{"formula": "Tl2Ga2SSe3", "sg": "P3m1, no. 156", "xc": "r2SCAN+rVV10", "theoretical band-gap energy [eV]": 0.34}
{"formula": "CoZn4O5", "sg": "P3m1, no. 156", "xc": "PBE+U", "formation energy per atom [eV/atom]": -1.68}
{"formula": "SiSn", "sg": "P3m1", "xc": "LDA", "mean density of states in a window of roughly ±0.2 eV centred on EF [states/eV per atom]": 0.168}
{"formula": "HZO", "sg": "Pc, no. 7", "case": "+0.75% biaxial strain in the (100) plane", "xc": "PBE", "a [Å]": 5.138, "b [Å]": 5.255, "c-axis lattice parameter [Å]": 5.392, "ρ [g/cc]": 7.721, "mean nearest-neighbor separation [Å]": 2.090, "distance from oxygen to the closest atom in its first coordination shell [Å]": 2.052}
{"formula": "TaVCN", "sg": "Pmm2, no. 25", "xc": "rSCAN", "mean density of states in a window of roughly ±0.2 eV centred on EF [states/eV per atom]": 0.642}
{"formula": "rubidium molybdate", "sg": "Fd-3m, no. 227", "xc": "PBEsol", "static εr": 7.0}
{"formula": "ScAl3O6", "sg": "P-3m1, no. 164", "xc": "GW (G0W0 from PBE)", "theoretical Eg^dir [eV]": 6.255}
{"formula": "Mg4CuSe5", "sg": "I4/mmm", "case": "+1.5% biaxial strain in the (001) plane, other dimensions held", "xc": "PBEsol", "mean density of states in a window of roughly ±0.2 eV centred on EF [states/eV per atom]": 0.330, "elastic strain energy [meV/atom]": 4.332, "⟨σ∥⟩ (tension positive) [GPa]": 2.277}
{"formula": "InBNAs", "sg": "P3m1, no. 156", "xc": "PBEsol", "bulk modulus K [GPa]": 121}
{"formula": "CuPt-ordered AlGaAs2", "sg": "R3m", "xc": "PBE", "transverse elastic wave velocity in the polycrystal [km/s]": 3.050, "Debye temperature ΘD from the average sound velocity [K]": 350.8}
{"formula": "β-Zr", "sg": "Im-3m", "xc": "r2SCAN", "volume [Å3/atom]": 23.0, "measured": "volume = 23.72 Å³/atom (diffraction)"}
{"formula": "LiAg3Rh2O6", "sg": "C2/m, no. 12", "case": "+4.5% uniaxial strain along [001]", "xc": "MACE-MPA-0 (machine-learned potential)", "volume [Å3/atom]": 13.0}